## In2GaAlN4 in P3m1, no. 156, P3m1 site ordering, fraction of unlike pairs = 30%
DFT-PBEsol results
average volume per atom: 13 A^3/atom

## A15 Nb3Ga
DFT-PBE results
average volume per atom: 17 A^3/atom
experimental value: volume = 17.21 Å³/atom (diffraction)

## Ni in Fm-3m
WC results
net magnetization: 0.6 μB/atom
experimental value: saturation moment per atom = 0.6 μB (bulk)

## Cd2HfSnO6 in R3, no. 146
mBJ results
CBM effective mass: 0.39 mₑ

## FePd3 in Pm-3m, no. 221, lattice parameters set to FeCo3 values
DFT-r2SCAN results
DOS within ~0.2 eV of EF: 0.597 states/eV per atom
average Fermi velocity: 3.951 10⁵ m/s
spin polarisation of the electronic states near the Fermi level: -50.29 %
highest spin moment of any atom: 3.184 Bohr magnetons
experimental value: unstrained FePd3 (ordered AuCu3 type, Pm-3m): ordered moment = 2.73 μB (for Fe)

## GeSi2C3 in P63mc, -2.4% biaxial strain in the (11-20) plane
DFT-PBE results
CBM effective mass: 0.41 mₑ

## MnCoPd3Ni3 in P-4m2, -3% biaxial strain in the (001) plane
DFT-r2SCAN results
average volume per atom: 12 A^3/atom

## B1 magnesium oxide
DFT (LDA) results
CBM effective mass: 0.33 mₑ

## rutile hafnia
DFT-PBE results
hole effective mass (harmonic mean over directions): 2.056 mₑ
shear modulus (VRH average): 104.4 GPa
Young's modulus (Voigt–Reuss–Hill average): 269.3 GPa
single-crystal elastic constant C11: 269.1 GPa
single-crystal elastic constant C12: 183.8 GPa
experimental value: HfO2 (P21/c): shear modulus = 109.2 GPa (powder, sonic resonance at room temperature); HfO2 (monoclinic, P21/c): Young's modulus = 240 GPa (298 K)

## CdZnS2 in P3m1, no. 156
DFT-PBEsol results
average volume per atom: 22 A^3/atom

## Li13Sn5 in P-3m1
PET-OMAD-S (machine-learned potential) results
formation enthalpy: -0.4 eV/atom

## Mn3ZnCr8O16 in C222, no. 21
PBE+U results
average volume per atom: 11 A^3/atom

## hexagonal close-packed aluminum
DFT-r2SCAN results
DOS within ~0.2 eV of EF: 0.382 states/eV per atom
average Fermi velocity: 15.22 10⁵ m/s

## MgNiZn in Imma
DFT-PBEsol results
average volume per atom: 14 A^3/atom

## RuCo in Pm, no. 6, (001) in-plane biaxial strain of -0.75%
DFT-PBEsol results
DOS within ~0.2 eV of EF: 1.327 states/eV per atom
spin polarisation of the electronic states near the Fermi level: -8.34 %
highest spin moment of any atom: 1.388 Bohr magnetons
strain energy: 2.752 meV/atom
mean in-plane stress (negative in compression): -5.035 GPa

## Au in Fm-3m
revPBE results
average volume per atom: 18 A^3/atom
experimental value: volume = 16.88 Å³/atom (293 K, diffraction)

## HfZr3O8 in C2/c, no. 15
DFT-PBE results
remark: doubtful
hole effective mass (harmonic mean over directions): 1.298 mₑ

## YSc3AlN5 in R3m, no. 160
DFT-PBEsol results
average volume per atom: 11 A^3/atom

## AlBNP in P-6m2, no. 187
r2SCAN+D3(BJ) results
minimum optical phonon frequency ω_min at the Γ point (imaginary modes negative): -67.27 cm-1

## Co2PtAl in Pmmm, no. 47
DFT-PBEsol results
average volume per atom: 12 A^3/atom

## Ti3Ta3C4Si2 in P3m1
PET-OMat-S (machine-learned potential) results
shear modulus (VRH average): 127.0 GPa
Young's modulus (Voigt–Reuss–Hill average): 317.1 GPa
single-crystal elastic constant C11: 352.5 GPa
single-crystal elastic constant C12: 121.6 GPa
single-crystal elastic constant C13: 144.9 GPa
single-crystal elastic constant C33: 368.9 GPa

## SnSiO4 in C2, no. 5, [001] axis strained uniaxially by +1%
DFT-PBEsol results
cell length a: 5.258 Å
b lattice parameter: 9.273 Å
lattice parameter c: 8.996 Å
crystallographic density Dx: 3.192 g/cm³
⟨dNN⟩: 1.700 Å
minimum distance from Sn to its nearest neighbors: 1.918 Å

## WPCl, sheet
DFT-HSE06 results
computed lowest direct bandgap: 1.611 eV

## CdMg4O5 in I-4m2, no. 119, (001) in-plane biaxial strain of -1.6%
B3LYP results
computed lowest direct bandgap: 3.746 eV